Relaxed structures from a DFT study of Co on Ga's site in GaP (F-43m)

They can include metastable forms and reference structures, such as a clean host or a free molecule. Learned potentials proposed many of the starting structures, and made any amorphous part.

A periodic cell (CoGa26P27, charge -2, net moment 2 μB), relaxed in DD-RSH-CAM:
54
Lattice="-8.178 0 8.178 0 8.178 8.178 -8.178 8.178 0" pbc="T T T"
P -4.088 4.096 4.092
P -6.819 6.807 4.07
P -9.539 9.539 4.08
Ga -8.174 8.172 5.441
Ga -5.459 5.465 5.46
Ga -10.899 10.898 5.458
P -6.81 4.074 6.814
P -9.544 6.805 6.813
P -4.067 6.805 6.823
P -12.277 9.536 6.816
P -6.814 9.547 6.813
P -9.542 12.283 6.809
Co -8.202 0.101 8.157
Ga -8.175 5.437 8.179
Ga -10.913 8.174 8.184
Ga -5.441 8.174 8.172
Ga -13.652 10.875 8.225
Ga -8.177 10.926 8.179
Ga -10.862 13.66 8.238
P -9.541 4.076 9.546
P -12.285 6.808 9.536
P -6.807 6.808 9.549
P -15.005 9.508 9.526
P -9.54 9.547 9.545
P -4.079 9.531 9.546
P -12.265 12.263 9.53
P -6.812 12.284 9.548
P -9.486 15.05 9.489
Ga -10.898 5.464 10.896
Ga -13.651 8.215 10.882
Ga -8.182 8.173 10.918
Ga -16.308 10.874 10.88
Ga -10.915 10.91 10.921
Ga -5.455 10.901 10.898
Ga -13.62 13.61 10.918
Ga -8.237 13.665 10.865
Ga -10.868 16.301 10.875
P -9.534 6.803 12.288
P -12.265 9.522 12.269
P -6.808 9.535 12.275
P -15.006 12.261 12.27
P -9.524 12.264 12.268
P -12.267 15.001 12.267
Ga -10.885 8.207 13.648
Ga -13.612 10.911 13.619
Ga -8.214 10.879 13.645
Ga -10.912 13.611 13.618
Ga -16.292 13.664 13.672
Ga -13.661 16.301 13.664
P -9.549 9.537 14.987
P -12.264 12.267 15.008
P -15.042 15.051 15.052
Ga -10.89 10.882 16.321
Ga -13.669 13.662 16.3

A periodic cell (CoGa26P27, charge -2, net moment 2 μB), relaxed in DD-RSH-CAM with forces of up to 0.11 eV/Å left:
54
Lattice="-8.178 0 8.178 0 8.178 8.178 -8.178 8.178 0" pbc="T T T"
P -4.088 4.097 4.092
P -6.813 6.816 4.074
P -9.534 9.546 4.093
Ga -5.46 5.459 5.455
Ga -8.168 8.172 5.451
Ga -10.897 10.903 5.459
P -6.813 4.091 6.812
P -9.543 6.821 6.818
P -4.074 6.81 6.813
P -12.267 9.543 6.821
P -6.808 9.556 6.807
P -9.538 12.28 6.816
Ga -8.174 5.45 8.181
Ga -10.904 8.174 8.19
Ga -5.45 8.172 8.166
Ga -13.646 10.897 8.202
Ga -8.177 10.907 8.179
Ga -10.888 13.63 8.202
Co -8.177 16.345 8.179
P -9.542 4.093 9.544
P -12.281 6.814 9.54
P -6.808 6.825 9.545
P -14.993 9.548 9.54
P -4.092 9.54 9.54
P -12.273 12.268 9.538
P -6.818 12.284 9.54
P -9.546 14.991 9.546
P -9.545 9.556 9.55
Ga -10.901 5.458 10.897
Ga -13.647 8.197 10.889
Ga -8.187 8.171 10.909
Ga -16.331 10.896 10.889
Ga -10.91 10.906 10.915
Ga -5.458 10.908 10.896
Ga -13.63 13.621 10.906
Ga -8.204 13.634 10.893
Ga -10.89 16.343 10.896
P -9.544 6.811 12.281
P -12.265 9.532 12.269
P -6.814 9.546 12.261
P -14.997 12.269 12.259
P -9.538 12.267 12.279
P -12.267 15.009 12.266
Ga -10.886 8.195 13.645
Ga -13.622 10.908 13.62
Ga -8.2 10.892 13.644
Ga -16.33 13.633 13.642
Ga -10.904 13.623 13.628
Ga -13.642 16.342 13.639
P -9.539 9.545 14.998
P -12.256 12.267 14.996
P -14.988 14.992 14.988
Ga -10.889 10.894 16.336
Ga -13.645 13.631 16.33

A periodic cell (CoGa26P27, charge -4), relaxed in DD-RSH-CAM with forces of up to 0.11 eV/Å left:
54
Lattice="-8.178 0 8.178 0 8.178 8.178 -8.178 8.178 0" pbc="T T T"
P -4.082 4.091 4.098
P -6.806 6.827 4.074
P -9.536 9.558 4.094
Ga -8.16 8.177 5.448
Ga -10.889 5.444 5.465
Ga -5.462 5.452 5.457
Ga -10.884 10.903 5.477
P -6.809 4.081 6.81
P -9.533 6.837 6.838
P -4.07 6.814 6.817
P -12.279 9.551 6.831
P -6.799 9.569 6.811
P -9.533 12.303 6.829
Co -8.171 0.083 8.175
Ga -8.168 5.431 8.185
Ga -10.904 8.177 8.203
Ga -5.438 8.175 8.168
Ga -13.672 10.877 8.244
Ga -8.171 10.912 8.184
Ga -10.859 13.657 8.24
P -6.806 6.838 9.533
P -15.014 9.49 9.521
P -4.064 9.553 9.54
P -12.263 12.27 9.542
P -6.81 12.303 9.541
P -9.483 15.073 9.471
P -9.526 4.083 9.566
P -12.271 6.816 9.557
P -9.537 9.567 9.561
Ga -10.88 5.451 10.917
Ga -13.647 8.219 10.897
Ga -8.177 8.174 10.926
Ga -16.282 10.871 10.894
Ga -10.896 10.909 10.938
Ga -5.459 10.905 10.894
Ga -13.629 13.623 10.905
Ga -8.226 13.681 10.864
Ga -10.857 16.313 10.883
P -9.533 6.825 12.299
P -12.258 9.542 12.278
P -6.804 9.559 12.28
P -14.989 12.302 12.269
P -9.523 12.3 12.278
P -12.259 15.004 12.274
Ga -13.62 10.911 13.614
Ga -10.87 8.215 13.656
Ga -8.235 10.873 13.658
Ga -16.294 13.673 13.684
Ga -13.662 16.311 13.664
P -9.508 9.496 15.028
P -12.254 12.27 15.011
P -15.033 15.067 15.075
Ga -10.846 10.882 16.31
Ga -13.658 13.657 16.311

A periodic cell (CoGa26P27, charge -4, net moment 2 μB), relaxed in DD-RSH-CAM:
54
Lattice="-8.178 0 8.178 0 8.178 8.178 -8.178 8.178 0" pbc="T T T"
Ga -2.712 5.447 2.733
P -4.081 4.095 4.098
P -6.799 6.825 4.085
P -9.528 9.554 4.085
Ga -8.157 8.171 5.448
Ga -10.893 5.44 5.462
Ga -5.448 5.449 5.464
Ga -10.887 10.894 5.47
P -6.799 4.085 6.82
P -9.525 6.833 6.83
P -4.068 6.826 6.819
P -12.269 9.55 6.833
P -6.804 9.566 6.817
P -9.534 12.295 6.821
Co -8.195 0.12 8.163
Ga -8.168 5.426 8.186
Ga -10.901 8.169 8.201
Ga -5.441 8.168 8.171
Ga -13.639 10.882 8.242
Ga -8.171 10.906 8.185
Ga -10.863 13.662 8.232
P -6.813 6.834 9.543
P -14.988 9.516 9.542
P -4.069 9.548 9.54
P -12.249 12.284 9.543
P -9.476 15.054 9.492
P -9.532 4.085 9.559
P -12.269 6.827 9.559
P -9.534 9.565 9.556
P -6.808 12.292 9.551
Ga -13.634 8.21 10.904
Ga -8.182 8.17 10.924
Ga -16.288 10.88 10.895
Ga -10.904 10.9 10.93
Ga -5.452 10.895 10.901
Ga -13.623 13.619 10.909
Ga -8.217 13.67 10.877
Ga -10.863 16.312 10.878
P -9.536 6.822 12.29
P -12.257 9.548 12.276
P -6.81 9.553 12.288
P -14.992 12.289 12.28
P -9.52 12.288 12.27
P -12.258 15.003 12.277
Ga -10.888 8.2 13.641
Ga -13.611 10.9 13.622
Ga -8.217 10.89 13.651
Ga -16.296 13.665 13.675
Ga -13.655 16.312 13.674
P -9.553 9.546 14.984
P -12.269 12.287 15.011
P -15.039 15.055 15.064
Ga -10.884 10.895 16.319
Ga -13.655 13.667 16.323

A periodic cell (CoGa26P27, charge -3, net moment 3 μB), relaxed in DD-RSH-CAM:
54
Lattice="-8.178 0 8.178 0 8.178 8.178 -8.178 8.178 0" pbc="T T T"
P -4.085 4.086 4.089
P -6.807 6.813 4.072
P -9.536 9.536 4.077
Ga -8.165 8.165 5.44
Ga -5.452 5.448 5.456
Ga -10.887 10.896 5.459
P -6.804 4.068 6.813
P -9.535 6.813 6.815
P -4.068 6.812 6.812
P -12.27 9.539 6.81
P -6.808 9.546 6.811
P -9.533 12.286 6.814
Co -8.196 0.104 8.154
Ga -8.169 5.426 8.174
Ga -10.909 8.167 8.182
Ga -5.438 8.164 8.168
Ga -13.642 10.867 8.227
Ga -8.172 10.906 8.175
Ga -10.862 13.659 8.229
P -9.532 4.073 9.542
P -12.273 6.811 9.541
P -6.811 6.814 9.54
P -15 9.505 9.527
P -9.535 9.546 9.54
P -4.075 9.534 9.54
P -12.258 12.269 9.528
P -6.812 12.286 9.537
P -9.475 15.045 9.481
Ga -10.893 5.445 10.897
Ga -13.64 8.209 10.884
Ga -8.178 8.167 10.912
Ga -16.3 10.868 10.883
Ga -10.908 10.896 10.914
Ga -5.456 10.897 10.889
Ga -13.618 13.611 10.907
Ga -8.225 13.662 10.866
Ga -10.862 16.298 10.866
P -9.532 6.808 12.277
P -12.26 9.533 12.266
P -6.803 9.537 12.274
P -14.998 12.269 12.266
P -9.523 12.269 12.262
P -12.261 15.001 12.265
Ga -10.885 8.199 13.637
Ga -13.611 10.898 13.618
Ga -8.214 10.875 13.64
Ga -10.903 13.611 13.622
Ga -16.294 13.658 13.665
Ga -13.659 16.298 13.665
P -9.545 9.531 14.981
P -12.262 12.271 15.004
P -15.045 15.046 15.052
Ga -10.885 10.877 16.313
Ga -13.66 13.662 16.302

A periodic cell (CoGa26P27, charge +1, net moment 1 μB), relaxed in DD-RSH-CAM:
54
Lattice="-8.178 0 8.178 0 8.178 8.178 -8.178 8.178 0" pbc="T T T"
Ga -2.739 0.024 2.732
Ga -5.455 2.737 2.724
Ga -0.013 2.72 2.718
Ga -8.168 5.463 2.738
Ga -2.724 5.453 2.728
P -4.088 4.087 4.089
P -6.809 6.818 4.098
P -9.542 9.54 4.097
Ga -5.447 0.022 5.44
Ga -2.724 2.741 5.453
Ga -10.896 5.455 5.46
Ga -5.451 5.452 5.452
Ga -8.176 8.182 5.457
Ga -5.455 10.906 5.458
P -6.82 4.081 6.81
P -9.536 6.814 6.819
P -4.098 6.823 6.81
P -12.259 9.538 6.813
P -6.818 9.543 6.819
P -9.536 12.277 6.818
Ga -5.461 2.72 8.157
Ga -8.18 5.445 8.178
Ga -13.619 5.465 8.188
Ga -2.732 5.473 8.158
Ga -10.898 8.182 8.18
Ga -5.456 8.184 8.18
Ga -8.176 10.917 8.181
Co -8.175 16.334 8.179
P -9.545 4.079 9.538
P -12.256 6.818 9.546
P -6.823 6.814 9.533
P -9.536 9.543 9.538
P -4.092 9.544 9.537
P -12.271 12.259 9.544
P -6.814 12.276 9.541
P -14.97 9.527 9.566
P -9.564 14.974 9.579
Ga -5.464 5.46 10.892
Ga -13.618 8.186 10.916
Ga -8.176 8.183 10.901
Ga -10.897 10.907 10.901
P -9.545 6.823 12.261
P -12.264 9.546 12.268
P -6.82 9.545 12.265
P -14.99 12.259 12.264
P -9.54 12.261 12.269
P -12.267 14.976 12.268
Ga -8.19 5.472 13.622
Ga -10.903 8.199 13.632
Ga -8.193 10.893 13.642
P -9.544 9.516 14.99
P -12.263 12.259 14.993
P -14.957 14.974 14.971
Ga -10.893 10.893 16.347
